tetragonal AlVN in P4/nmm, no. 129
functional: PET-MAD-S 1.6 (machine-learned potential)
remark: without LO-TO splitting
ω_max(Γ): 576 cm-1

cubic tungsten monocarbide
functional: DFT-LDA
N(EF): 0.546 states/eV per atom
E − E(WC-type): 458.2 meV/atom

monoclinic Cd₆TeS₃Se₂ in Cm, no. 8, -0.5% equibiaxial strain in (001)
functional: r2SCAN meta-GGA
longest S–neighbour distance in the first coordination sphere: 2.585 Å
perpendicular strain ε⊥ along the (001) normal: 0.611 %

rhombohedral WTa₂N₃ in R32, no. 155
functional: rev-vdW-DF2
enthalpy of formation: -1.00 eV per atom

monoclinic AlY₃O₆ in Cm, no. 8, under an applied pressure of 4 GPa
functional: PBE0@PBE
calculated band gap Eg: 6.34 eV

δ′-niobium(III) nitride
functional: MACE-MPA-0 (machine-learned potential)
Voigt–Reuss–Hill shear modulus: 184.4 GPa
Hill Young's modulus EH: 470.8 GPa
C11: 584.9 GPa
C12: 186.4 GPa
C13: 254.9 GPa
C33: 609.3 GPa
experiment: NbN (hexagonal epsilon, P63/mmc): shear modulus 201 GPa (ceramic, 300 K, ultrasonic measurements); NbN (ε, hexagonal, P63/mmc): Young's modulus 480 GPa

Al5PAs2Sb2 in R3m
functional: PET-MAD-S 1.6 (machine-learned potential)
Voigt–Reuss–Hill shear modulus: 34.43 GPa
Hill Young's modulus EH: 87.01 GPa
C11: 110.1 GPa
C12: 37.92 GPa
C13: 32.17 GPa
C33: 127.9 GPa

famatinite Cu₃SbS₄ in I4̄2m, no. 121, -3% equibiaxial strain in (100)
functional: TPSS
near-Fermi-level density of states (DOS, window half-width ≈ 0.2 eV): 0.165 states/eV per atom

cubic rubidium bromide in Pm3̄m, no. 221, fixed CsBr cell
functional: GW (G0W0@LDA)
calculated smallest direct gap: 6.128 eV
experiment: unstrained RbBr (rock salt, Fm-3m): band gap 7.2 eV (mostly low-temperature values)

rock-salt chromium(III) nitride
functional: WC
remark: not the ground state
net magnetic moment μ: 1.16 μB/atom

monoclinic Cu₂NiCo₃ in Cm, no. 8, uniaxial [010] strain of +1%
functional: RPBE
near-Fermi-level density of states (DOS, window half-width ≈ 0.2 eV): 0.979 states/eV per atom
spin polarization near EF: -66.41 %
largest local magnetic moment (spin contribution): 1.693 Bohr magnetons

Ag10Cu2Sn3Sb in Pm
functional: revPBE+D3(BJ)
near-Fermi-level density of states (DOS, window half-width ≈ 0.4 eV): 0.257 states/eV per atom

cubic rubidium fluoride in Fm3̄m, no. 225
functional: MACE-MPA-0+D3(BJ) (machine-learned potential)
isotropic aggregate VP: 3.370 km s⁻¹
transverse elastic wave velocity in the polycrystal: 1.869 km s⁻¹
Debye temperature ΘD from the average sound velocity: 219.9 K
experiment: longitudinal speed of sound 3.42 km/s (rock salt, polycrystal), transverse speed of sound 1.828 km/s (rock salt, 295 K, Hill average of single-crystal constants, ultrasonic pulse), Debye temperature 212 K (NaCl structure, 298 K, from elastic constants, from room-temperature elastic constants)

orthorhombic Ni₇Pd in Pmmm, no. 47, +1.5% equibiaxial strain in (001)
functional: DFT (PBE)
near-Fermi-level density of states (DOS, window half-width ≈ 0.2 eV): 1.710 states/eV per atom
spin polarization near EF: -80.07 %
largest local magnetic moment (spin contribution): 0.684 Bohr magnetons
elastic strain energy: 4.856 meV/atom
average in-plane normal stress (+ tensile, − compressive): 4.714 GPa

stishovite (silicon(IV) oxide) in P4₂/mnm, no. 136, uniaxial [110] strain of -2.4%
functional: HSE06@PBE
calculated smallest direct gap: 7.723 eV
experiment: unstrained SiO2 (P42/mnm): optical gap 8.75 eV (single crystal, 290 K, optical absorption threshold)

cubic gallium mononitride, under an applied pressure of 2 GPa
functional: DFT (PBEsol)
volume per atom: 11.2 Å3/atom
experiment: GaN (P63mc) at ambient pressure: volume 11.52 Å³/atom (diffraction)

monoclinic Al₂Ga₂N₃Sb in Pm, no. 6
functional: r2SCAN meta-GGA
mean distance between the nitrogen site and the 4 closest atoms: 1.993 Å

alpha-elemental chromium
functional: DFT (PBEsol)
ρ_calc: 7.771 g cm⁻³
mean distance to the closest neighbouring atom: 2.435 Å
lattice parameter a: 2.811 Å
mean distance between the chromium site and the 8 closest atoms: 2.435 Å
experiment: density 7200 kg/m³ (at STP), a = 2.878 Å (bcc (α), 255 K, iodide-process sample, not very pure)

monoclinic manganous iodide in C2/m, no. 12, uniaxial [010] strain of +2.4%
functional: mBJ
remark: doubtful
effective mass of electrons: 1.61 m_e

WNbVSi6 in P2, -2.4% uniaxial strain along [001], other dimensions held
functional: DFT (PBE)
near-Fermi-level density of states (DOS, window half-width ≈ 0.2 eV): 0.388 states/eV per atom
elastic strain energy: 9.947 meV/atom
uniaxial stress σ (positive in tension): -9.748 GPa

tetragonal Ba₂SbVO₆ in P4/mmm, no. 123, magnetic moments reversed on every other (110) plane
functional: DFT (PBE)
volume per atom: 14.2 Å3/atom

Mg3Y2As4 in P-43m, -0.75% biaxial strain in the (001) plane
functional: HSE06@PBE
calculated band gap Eg: 1.94 eV

dithallium oxide, isolated sheet, -3% in-plane biaxial strain
functional: DFT (PBE)
elastic strain energy: 9.049 meV/atom
average in-plane stress (tensile positive): -1.384 N/m

monoclinic ordered W₀.₅Mo₀.₅Si₂ in C2/m, no. 12
functional: DFT-LDA
volume per atom: 13.1 Å3/atom

tetragonal CdZnLi₂P₂ in P4̄m2, no. 115, uniaxial [100] strain of +2%
functional: CHGNet 0.3.0 (machine-learned potential)
remark: without LO-TO splitting
ω_max(Γ): 293 cm-1

carrollite (copper cobalt sulfide), +1.6% (001) biaxial strain, out-of-plane dimension fixed
functional: DFT (PBE)
remark: doubtful
elastic strain energy: 6.014 meV/atom

orthorhombic calcium pyroniobate in Cmc2₁, no. 36
functional: SevenNet-l3i5 (machine-learned potential)
wavenumber of the lowest-lying optical phonon at the Brillouin zone centre (negative if imaginary): 52.89 cm-1

ordered Sn₀.₅Ge₀.₅S₂, isolated sheet
functional: DFT (PBE)
ionization potential (IP): 6.56 eV

hexagonal SnTa₃S₆ in P6₃/mcm, no. 193, -0.8% equibiaxial strain in (112̄0)
functional: MACE-MPA-0 (machine-learned potential)
volume per atom: 21.4 Å3/atom

monoclinic NbTiN₂ in P2/m, no. 10
functional: PET-OMat-S (machine-learned potential)
remark: without LO-TO splitting
ω_max(Γ): 572 cm-1

rhombohedral ordered Mg₀.₇₅Zn₀.₂₅O in R3̄m, no. 166
functional: rigid-ion Morse (force field)
Debye temperature ΘD from the average sound velocity: 754.4 K

orthorhombic calcium carbonate in Pnma, no. 62, -1.6% equibiaxial strain in (001)
functional: HSE06@PBE
calculated smallest direct gap: 6.946 eV